tetragonal PbTiO3 (space group P4mm) by DFT-r2SCAN => V/N 13.0 Å3/atom; vs measured: volume = 12.67 Å³/atom (158 K, diffraction)
rhombohedral Cu2Sn3 (space group R-3c, no. 167) by PET-OMat-S (machine-learned potential) => V/N 21.8 Å3/atom
monoclinic Fe2Pd8Sb (space group C2/m, no. 12) by PET-OMat-S (machine-learned potential) => V/N 15.4 Å3/atom
monoclinic K2W2O7 (space group P21/c, no. 14) by MACE-MPA-0 (machine-learned potential) (remark: doubtful) => V/N 15.5 Å3/atom; vs measured: volume = 14.36 Å³/atom (diffraction)
MnRuIrGe (space group F-43m) by DFT-PBEsol => V/N 13.4 Å3/atom
tetragonal Zr3V2Ag (space group P4/mmm, no. 123) by DFT-PBEsol => V/N 18.2 Å3/atom
monoclinic Mn3B4 (space group C2/m, no. 12) by DFT-r2SCAN => V/N 8.1 Å3/atom; vs measured: Mn3B4 (Immm): volume = 8.24 Å³/atom (diffraction)
tetragonal CaIrAl3Ga3 (space group P4mm, no. 99) by SevenNet-0 (machine-learned potential) => V/N 19.2 Å3/atom
rhombohedral Mg2HfTiO6 (space group R3, no. 146) by SevenNet-0+D3(BJ) (machine-learned potential) => V/N 10.8 Å3/atom
monoclinic PbCd3SnTe5 (space group Cm, no. 8) by DFT-PBEsol => V/N 29.0 Å3/atom
monoclinic Ba3Sr3Ta2N6 (space group Pm, no. 6) by DFT-HSE06 => V/N 22.3 Å3/atom
trigonal Hg3InGa2Te3I3 (space group P31m, no. 157) by HSE06+D3(BJ) => V/N 32.7 Å3/atom
tetragonal UWN4 (space group P4/mmm, no. 123) by SevenNet-0 (machine-learned potential) => V/N 11.0 Å3/atom
rhombohedral Ag2RuBr6 (space group R-3, no. 148) by rVV10 => V/N 26.7 Å3/atom
monoclinic W6Si3C2N (space group P2, no. 3) by DFT-PBEsol => V/N 12.8 Å3/atom
hexagonal Laves phase ZrV2 by DFT-PBEsol => V/N 15.9 Å3/atom; vs measured: ZrV2 (Fd-3m): volume = 17.23 Å³/atom (diffraction)
In6N3PAs2 (space group P31m) by PET-OMAD-S (machine-learned potential) => V/N 21.0 Å3/atom
triclinic YBi2ScO6 (space group P1, no. 1) by DFT-PBEsol => V/N 15.0 Å3/atom
orthorhombic Pt4ZnIn2Ga (space group Fmm2, no. 42) by DFT-PBEsol => V/N 15.8 Å3/atom
orthorhombic Sr7CaMg2Zn6 (space group Fmm2, no. 42) by MACE-MPA-0 (machine-learned potential) => V/N 31.1 Å3/atom
triclinic La4CoNi3O10 (space group P-1, no. 2) by DFT-PBEsol => V/N 12.2 Å3/atom
tetragonal Ru2Co4PtGeSi4 (space group I4mm, no. 107) by MACE-MPA-0 (machine-learned potential) => V/N 12.0 Å3/atom
monoclinic Au7Ag3 (space group C2/m, no. 12) by DFT-r2SCAN => V/N 17.5 Å3/atom
monoclinic CsRbK2Pt2Te4 (space group C2, no. 5) by DFT-HSE06 => V/N 35.4 Å3/atom